BEEF-vdW predicts that orthorhombic BeSiN₂ has an elastic constant C33 of 508 GPa, an elastic constant C44 of 157 GPa and an elastic constant C66 of 186 GPa.

HSEsol gives cubic perovskite TlMnCl₃ (space group Pm-3m, cubic) a theoretical band gap of 4.73 eV.

Experimentally, TiPd (Pm-3m) has a volume of 16.08 Å³/atom (diffraction). HSEsol predicts that alpha-TiPd has a cell volume per atom of 15.1 Å³ per atom.

In the lab, Y3Ga5O12 (Ia-3d) shows an optical gap of 5.5 eV (295 K, absorption onset). LC-ωPBE gives Y₃Ga₅O₁₂ garnet (at the r²SCAN equilibrium geometry) a theoretical band gap of 10.82 eV.

PBE+D3 predicts that LiBH4 (space group Pnma) has a lattice parameter a of 6.839 Å, a b-axis lattice constant of 4.274 Å and a unit-cell parameter c of 6.535 Å.

MS2 predicts that C14 NbMn₂ has a spin contribution to the Nb magnetic moment of 0.15 μ_B and a spin contribution to the Mn magnetic moment of 2.04 μ_B.

When CrAs (Pnma) is measured, the ordered moment is 1.7 μB (MnP type, for Cr, double-helical magnetic order). HSE06+D3 predicts that CrAs (space group Pnma) has a spin contribution to the Cr magnetic moment of 2.98 μ_B and a spin contribution to the As magnetic moment of 0.00 μ_B.

In experiments on Cs2TeBr6 (Fm-3m), the volume is 35.71 Å³/atom (diffraction). PBEsol predicts that vacancy-ordered double perovskite Cs₂TeBr₆ (space group Fm-3m, cubic) has a cell volume per atom of 35.7 Å³ per atom.

rVV10 gives chalcopyrite-type ZnGeP₂ an elastic constant C33 of 116 GPa, an elastic constant C44 of 61.4 GPa and an elastic constant C66 of 60.4 GPa.

Experimentally, CuAl2O4 (Fd-3m) has a formation enthalpy of -1824 kJ/mol (powder, DSC of the reaction with CO). rev-vdW-DF2 predicts that CuAl₂O₄ spinel has a formation energy per atom of -2.43 eV/atom.

Measurements on GdN (Fm-3m) find a formation enthalpy of -331 kJ/mol (rock salt). revPBE+D3 gives GdN (space group Fm-3m) a formation energy per atom of -1.71 eV/atom.

PBE0 gives KBO₂ (space group R-3c, rhombohedral) a theoretical band gap of 6.60 eV.

Experiment gives HoNiSb (F-43m) a band gap of 0.15 eV (thermal activation gap). r2SCAN, corrected for spin-orbit coupling gives half-Heusler HoNiSb (remark: 4f levels left out) a theoretical band gap of 0.38 eV.

revPBE gives α-CoI₂ (space group P-3m1, trigonal) (remark: it relaxed far from the starting structure) a theoretical band gap of 0.15 eV.

r2SCAN gives Ti₃AlC₂ MAX phase a cohesive energy per atom of 6.36 eV/atom.

Experiment gives LiN3 (C2/m) a formation enthalpy of 11 kJ/mol. r2SCAN+D3 gives LiN₃ (space group C2/m, monoclinic) a formation energy per atom of -0.20 eV/atom.